Computed values

- MgZn3O4 (P3m1), Fe substituting for Zn (site 2 of 3), 1 in 12: GGA-PBEsol unit cell dimension a 3.255 Å, c lattice constant 10.38 Å, average of the 4 shortest interatomic distances from the doping site 1.958 Å, change in average atomic volume 0.360 %
- Ge3N4 (I-43d), Sn substituting for Ge, 1 in 12: GGA-PBE unit cell dimension a 6.952 Å, average of the 4 shortest interatomic distances from the doping site 2.036 Å, change in average atomic volume 2.379 %
- TaMoS<sub>2</sub>Te<sub>2</sub> (P-6m2), antimony replacing molybdenum, 1 in 4: PBE+D3(BJ) unit cell dimension a 3.438 Å, c lattice constant 12.80 Å, average of the 6 shortest interatomic distances from the doping site 2.622 Å, change in average atomic volume 6.042 %
- In<sub>2</sub>CO (R3m), phosphorus replacing oxygen, 1 in 7: GGA-PBE unit cell dimension a 3.685 Å, c lattice constant 18.00 Å, average of the 4 shortest interatomic distances from the doping site 2.520 Å, change in average atomic volume 3.025 %
- Mo<sub>6</sub>IrPt (Pm-3), nickel replacing platinum, 1 in 4: GGA-PBE unit cell dimension a 4.985 Å, average of the 12 shortest interatomic distances from the doping site 2.731 Å, change in average atomic volume -0.878 %
- ZrTiSe4, Cl substituting for Se (next to 2 Ti and 1 Zr) in a sheet, 1 in 24: GGA-PBEsol unit cell dimension a 3.612 Å, unit-cell parameter b 6.258 Å, distance between the outermost atomic planes 3.196 Å, average of the 3 shortest interatomic distances from the doping site 2.633 Å, areal strain based on area per atom 0.205 %
- alpha-quartz GeO2 (P3221): GGA-PBEsol unit cell dimension a 4.987 Å, c lattice constant 5.691 Å, ρ 4.251 g/cm3, average nearest-neighbor distance 1.752 Å, minimum interatomic distance 1.752 Å [lab value: a = 4.987, c = 5.652 Å (alpha-quartz type, 300 K, diffraction), density 4.228 g/cm³ (α-quartz type, 298 K)]
- Au2WS4 (P-42m): PBE+D3(BJ) unit cell dimension a 5.713 Å, c lattice constant 5.150 Å, ρ 6.976 g/cm3, average nearest-neighbor distance 2.330 Å, average interlayer distance d 5.150 Å
- Hg<sub>3</sub>SeTe<sub>2</sub> (I-4m2), arsenic replacing selenium, 1 in 5: r2SCAN meta-GGA unit cell dimension a 4.560 Å, c lattice constant 19.26 Å, average of the 4 shortest interatomic distances from the doping site 2.588 Å, change in average atomic volume -0.603 %
- HfNbC<sub>2</sub> (P4/mmm): GGA-PBE unit cell dimension a 3.227 Å, c lattice constant 4.553 Å, ρ 10.35 g/cm3, average nearest-neighbor distance 2.276 Å, minimum interatomic distance 2.276 Å
- MgPb<sub>3</sub>O<sub>4</sub> (P4mm): rev-vdW-DF2 unit cell dimension a 4.016 Å
- KYOS (Pmm2): GGA-PBEsol unit cell dimension a 3.726 Å, unit-cell parameter b 4.285 Å, c lattice constant 6.558 Å
- ZnNi<sub>2</sub>O<sub>4</sub> (Fd-3m): GGA-PBEsol unit cell dimension a 8.158 Å, ρ 6.038 g/cm3, average nearest-neighbor distance 1.939 Å, average distance between Zn and its 4 nearest neighbours 1.957 Å
- Sc<sub>3</sub>Al<sub>2</sub>N<sub>5</sub> (R-3m): GGA-PBE unit cell dimension a 3.080 Å, c lattice constant 37.66 Å
- WMoO4 (Cmmm): GGA-PBEsol unit cell dimension a 6.964 Å, unit-cell parameter b 6.990 Å, c lattice constant 2.685 Å, ρ 8.734 g/cm3, average nearest-neighbor distance 1.963 Å, minimum interatomic distance 1.950 Å
- SnBiSbTe<sub>4</sub> (R3m): rev-vdW-DF2 unit cell dimension a 4.407 Å, c lattice constant 41.68 Å, ρ 6.822 g/cm3, average nearest-neighbor distance 3.102 Å, average interlayer distance d 13.89 Å
- NaGaSi2O6 (C2/c): GGA-PBEsol unit cell dimension a 9.606 Å, unit-cell parameter b 8.724 Å, c lattice constant 5.294 Å [lab value: a = 9.555, b = 8.701, c = 5.269 Å (single crystal, 295 K, single-crystal X-ray diffraction, on the paper's own axes)]
- SnSi<sub>3</sub>O<sub>8</sub> (P2/m): GGA-PBE unit cell dimension a 4.352 Å, unit-cell parameter b 2.830 Å, c lattice constant 8.853 Å, ρ 5.040 g/cm3, average nearest-neighbor distance 1.829 Å, conventional-cell β 90.35 deg
- Pb2SSe (P4/nmm), As substituting for S, 25% As: GGA-PBEsol unit cell dimension a 4.233 Å, c lattice constant 12.08 Å, average of the 6 shortest interatomic distances from the doping site 2.996 Å, change in average atomic volume -0.132 %
- Si2CGe (P3m1): GGA-PBEsol unit cell dimension a 3.418 Å, c lattice constant 11.90 Å, ρ 3.886 g/cm3, average nearest-neighbor distance 2.061 Å, minimum interatomic distance 1.898 Å
- Cd<sub>2</sub>SSe (P3m1), arsenic replacing selenium, under -2.4% of biaxial strain in the (0001) plane, 25% As: GGA-PBE unit cell dimension a 4.188 Å, c lattice constant 7.197 Å, average of the 4 shortest interatomic distances from the doping site 2.615 Å, change in average atomic volume 0.654 %
- Ge<sub>2</sub>STe (Cm): GGA-PBEsol unit cell dimension a 7.090 Å, unit-cell parameter b 3.977 Å, c lattice constant 6.797 Å, ρ 5.600 g/cm3, average nearest-neighbor distance 2.599 Å, conventional-cell β 109.3 deg
- CoAl<sub>2</sub>O<sub>4</sub> spinel, copper replacing cobalt, 1 in 8: r2SCAN meta-GGA unit cell dimension a 8.088 Å, average of the 4 shortest interatomic distances from the doping site 1.978 Å, change in average atomic volume -0.101 %
- ScCdInO4 (R3m), Ge substituting for In, 1 in 4: DFT-LDA unit cell dimension a 3.382 Å, c lattice constant 27.50 Å, average of the 6 shortest interatomic distances from the doping site 1.983 Å, change in average atomic volume -1.706 %